- 2H delafossite copper aluminum oxide: HSE06 hybrid DFT bulk modulus in HSE06 183.3 GPa, shear modulus in HSE06 82 GPa, Young's modulus in HSE06 215 GPa [measured: CuAlO2 (R-3m): bulk modulus 200 GPa (high-pressure X-ray diffraction)]
- tetragonal Fe5Ga3Ge2 [P4/mmm], (101) slab: r2SCAN meta-GGA (remark: perhaps lowered by a distortion) surface energy 0.98 J/m²
- tetragonal SnVO4 [I41md], start: HSE06: G₀W₀@HSE06 band gap by G0W0 from HSE06 2.85 eV, least direct gap within one spin by G0W0 from HSE06 2.89 eV, splitting of the conduction edge between the spins by G0W0 from HSE06 0.00 eV, splitting of the valence edge between the spins by G0W0 from HSE06 0.00 eV
- orthorhombic Mn3Al2Ge [Cmmm], (010) slab: r2SCAN meta-GGA surface energy 1.23 J/m²
- FeCoGe2 [P21]: r2SCAN meta-GGA largest atomic moment 1.95 μB, magnetisation 0.00 T, size of the spin polarisation at Fermi level 0.00 %, lead of parallel spins over the best other order -27 meV per magnetic atom
- Ba2ZnSi2O7 [P-421m]: r2SCAN meta-GGA formation energy -3.00 eV per atom
- tetragonal Tl2MoCl6 [I4/mmm]: r2SCAN meta-GGA bulk modulus 19 GPa
- monoclinic RaPd3P2 [C2/m], (20-1) slab: r2SCAN meta-GGA surface energy 0.76 J/m²
- β-VTeO4 [P21/c]: r2SCAN+DMFT on the frontier bands at 600 K, paramagnetic gap of the paramagnet by DMFT on the frontier bands 3.28 eV, lasting local moment by DMFT on the frontier bands 1 μB
- monoclinic SbAsSe3 [P21/c]: derived from diffusion Monte Carlo on cohesion (with LDA's fixed nodes) and from the RPA on formation and cohesion (on r2SCAN's orbitals) shortfall of the RPA's cohesive energy 0.10 eV per atom
- cubic In3GaO6 [Ia-3]: r2SCAN meta-GGA net magnetic moment 0.00 μB per atom
- monoclinic Mg4VO5 [C2/m]: r2SCAN+U formation energy -2.86 eV per atom
- orthorhombic BaSrMgAs2 [Cmc21]: derived from diffusion Monte Carlo on cohesion (with LDA's fixed nodes) and from the RPA on formation and cohesion (on r2SCAN's orbitals) shortfall of the RPA's cohesive energy 0.12 eV per atom
- orthorhombic MgCd2S3 [Cmc21]: the RPA on the volume (on r2SCAN's orbitals) volume by the RPA 24.10 Å³ per atom
- tetragonal Ni4Sb [I4/m]: r2SCAN meta-GGA bulk modulus 196 GPa
- Mn3Co3Ga2 [R3m]: r2SCAN meta-GGA volume 12.1 Å³ per atom
- hexagonal Zr3Ti2Si3 [P63/mcm]: PBEsol+DMFT at 600 K with a fixed double counting, paramagnetic paramagnet's gap by DMFT 0.0 eV, mass enhancement by DMFT 1.15, electronic heat capacity coefficient γ by DMFT, per formula unit 10.4 mJ/(mol K²), largest instantaneous local moment along one axis by DMFT 1.63 μB, paramagnet's largest lasting local moment along one axis by DMFT 0.20 μB
- tetragonal Ag2HgSiTe4 [I-4]: r2SCAN meta-GGA shear modulus 14 GPa, Young's modulus 39 GPa
- triclinic Ti15VO24 [P1]: r2SCAN+U density 4.44 g/cm³, energy above competing phases 9 meV/atom
- Sr2CeNb2N6 [I4/mmm]: r2SCAN meta-GGA density 5.92 g/cm³, energy above competing phases -80 meV/atom, cohesive energy 5.92 eV/atom
- ScPtBi [P4/nmm]: r2SCAN meta-GGA net magnetic moment 0.00 μB per atom
- monoclinic Ag2Al2Te3S [C2]: r2SCAN+rVV10 net magnetic moment 0.00 μB per atom
- orthorhombic Y2CuGe4 [Amm2]: r2SCAN meta-GGA formation energy -0.62 eV per atom
- rhombohedral SrPb3Hf3TeO13 [R3m], spin polarization neglected: r2SCAN meta-GGA shear modulus 72.9 GPa, Young's modulus 181 GPa
- Ti5Al2C3 MAX phase: r2SCAN meta-GGA volume 13.2 Å³ per atom
- orthorhombic CoGaSn [Pnma]: r2SCAN meta-GGA density 8.21 g/cm³, energy above competing phases 107 meV/atom, cohesive energy 3.63 eV/atom, states at Fermi level 0.54 per eV per atom
- monoclinic MnFeGe2 [P21], (001) slab: r2SCAN meta-GGA surface energy 1.03 J/m²
- rhombohedral lithium scandate (LiScO2) [R-3m]: the RPA on formation and cohesion (on r2SCAN's orbitals) cohesive energy by the RPA 5.80 eV per atom, formation energy by the RPA -3.233 eV per atom
- brunogeierite (iron orthogermanate): PBEsol+DMFT at 600 K share of one kind of magnetic ion in the states at the poorer edge of the gap by DMFT 0.00 %
- orthorhombic Na3MoO4 [Pmn21]: r2SCAN+U formation energy -1.96 eV per atom
- hexagonal V2InC [P63/mmc]: r2SCAN meta-GGA bulk modulus 166 GPa
- tetragonal LaPtCuGe2 [P4/nmm], (101) slab: r2SCAN meta-GGA surface energy 1.23 J/m²